Simulation summary

When tetragonal Ti2CO2 (I-4m2) (at 8 GPa) is calculated with B3LYP, the calculated smallest valence-to-conduction band gap at the same k-point is 2.139 eV.

When cubic lead titanate is calculated with HSE06, the calculated smallest valence-to-conduction band gap at the same k-point is 2.730 eV.

We ran HSE06@PBE on wurtzite cadmium selenide (+1.6% biaxial strain in the (0001) plane) and found that its calculated smallest valence-to-conduction band gap at the same k-point is 1.389 eV. When unstrained CdSe (hexagonal, P63mc) is measured, the band gap is 1.74 eV.

We ran HSE06@PBE on y-yttrium disilicate (-1% uniaxial strain along [100]) and found that its calculated smallest valence-to-conduction band gap at the same k-point is 7.203 eV.

When trigonal HfZrSnS6 (P3m1) (+2% biaxial strain in the (0001) plane) is calculated with HSE06@PBE, the calculated smallest valence-to-conduction band gap at the same k-point is 2.531 eV.

When ilmenite-type magnesium metastannate is calculated with LDA, the calculated smallest valence-to-conduction band gap at the same k-point is 3.105 eV.

We ran GLLB-SC on orthorhombic silicon diselenide and found that its calculated smallest valence-to-conduction band gap at the same k-point is 3.504 eV.

When 2H-copper scandium oxide (P63/mmc) (-3% biaxial strain in the (0001) plane) is calculated with HSE06, the calculated smallest valence-to-conduction band gap at the same k-point is 3.647 eV. As measured, unstrained CuScO2 (3-layer polytype, R-3m) has an optical gap of 3.88 eV (powder, UV-vis absorption spectra).